Simulation summary

CsGaS2-mC16 (space group C2/c, monoclinic) was studied in r2SCAN, of the electrons alone, at long wavelengths, where its birefringence equals 0.224 and its refractive index (RI) equals 1.915.
tungsten thiotetrachloride (space group I4/m, tetragonal) was studied in r2SCAN+rVV10, where its mean atomic volume equals 24.3 A^3/atom. Measurements on WSCl4 (P-1) find a volume of 26.27 Å³/atom (diffraction).
Within DFT-PBEsol, LiThCd2 (space group Fm-3m, cubic) is found to have a total magnetic moment per atom of 0.00 μB per atom.
stannite copper zinc germanium sulfide was studied in hybrid DFT (HSE06), where its theoretical band gap equals 1.63 eV. In the lab, Cu2ZnGeS4 (I-42m) shows a band gap of 2.25 eV (stannite, 300 K, direct).